trirutile Ta2CrO6 (P42/mnm): calculated and measured properties

Lattice constant a. Calculations give 4.803 Å with PBE+U. In the lab it is 4.745 Å (diffraction).

Lattice constant c. Calculations give 9.43 Å with PBE+U. Experiment gives 9.305 Å (diffraction).

Volume. Calculations give 11.54 Å³/atom with DFT-PBE, 11.15 Å³/atom with DFT-r2SCAN, 11.34 Å³/atom with r²SCAN+U, 12.09 Å³/atom with PBE+U and 11.07 Å³/atom with r²SCAN+rVV10. In the lab it is 11.64 Å³/atom (diffraction).